- ordered CdSe0.25Te0.75 (P3m1, #156), -2% biaxial strain in the (0001) plane: PET-OMAD-S (machine-learned potential) average volume per atom 31.9 Å^3/atom
- half-Heusler ScNiSb (F-43m, #216): r²SCANh computed bandgap energy 0.65 eV [experiment: band gap = 0.38 eV (Arrhenius fit of resistivity)]
- HfZrS4, sheet: revPBE (remark: doubtful: it includes the strain energy of another functional's geometry) formation energy from the elements -1.53 eV/atom
- high-temperature clinoenstatite (MgSiO3) (C2/c, #15), +2% uniaxial strain along [001]: PET-MAD-S 1.6 (machine-learned potential) average volume per atom 10.9 Å^3/atom [experiment: unstrained MgSiO3 (Pbca): volume = 10.42 Å³/atom (diffraction)]
- NiMn (P4/mmm, #123), on the lattice of NiPt: DFT-LDA density of states within about 0.2 eV of the Fermi energy 1.277 states/eV per atom, average band velocity magnitude at E_F 2.742 10⁵ m/s, spin polarization near E_F 7.73 %, largest atomic spin magnetic moment 3.168 μB
- Al4Se3S (P3m1): PET-MAD-S 1.6+D3(BJ) (machine-learned potential) (remark: without LO-TO splitting) highest optical phonon frequency at Γ 451 cm^-1
- ordered Sn0.5Ge0.5Sb2Te4 (C2/m, #12), +1% biaxial strain in the (100) plane: rev-vdW-DF2 cell length a 27.23 Å, lattice constant b 4.372 Å, unit-cell parameter c 7.592 Å, mass density 6.272 g/cm3, ⟨d_NN⟩ 3.040 Å, shortest Sb–X distance (X in the first shell) 3.021 Å
- Ta2VC3 (Immm, #71), +1.2% biaxial strain in the (001) plane: r2SCAN meta-GGA average volume per atom 10.7 Å^3/atom
- ordered Ga0.5Al1.5O3 (R32, #155), R32 order with 50% unlike pairs: DFT-LDA (remark: doubtful: it includes the strain energy of another functional's geometry) energy difference ΔE with respect to the R3 ordered configuration 7.925 meV/atom
- VCo2Si6 (P-3m1): DFT-LDA computed bandgap energy 0.00 eV
- YLuSi2O7 (C2, #5): DFT-LDA (remark: doubtful: it includes the strain energy of another functional's geometry) formation energy from the elements -3.54 eV/atom
- Sr2ZrSnO6 (I4/m), +0.75% biaxial strain in the (001) plane: r2SCAN meta-GGA CBM effective mass 0.53 m_e